| Compound | Symmetry | System | Method | Computed E_g (direct) [eV] | observed |
|---|---|---|---|---|---|
| ordered Mg0.25Zn0.75O | #121 | +1.5% biaxial strain in the (100) plane | r2SCAN | 1.769 | Mg0.25Zn0.75O (alloy, P63mc): band gap = 3.83 eV (film, optical absorption) |
| ordered Hf0.2Zr0.8O2 | #166 | at 5 GPa | PBE | 3.778 | - |